First-principles data

HgCl2 in No. 62 by r2SCAN+rVV10 => volume 26.4 Å³/atom; vs observed: volume 27.37 Å³/atom (diffraction)
MnMo2O7 in R-3 by r2SCAN+U => volume 19.6 Å³/atom
LaYS3 in No. 63 by r2SCAN => volume 24.6 Å³/atom
Co4AlSi3 in No. 146 by PBE => volume 11.2 Å³/atom
ReRuSiP in No. 26 by r2SCAN => volume 13.6 Å³/atom
TaVC in No. 156 by r2SCAN => volume 12.4 Å³/atom
Rb2VOF5 in No. 44 by r2SCAN => volume 22.4 Å³/atom
MoSBr in No. 216 by rev-vdW-DF2 => volume 20.5 Å³/atom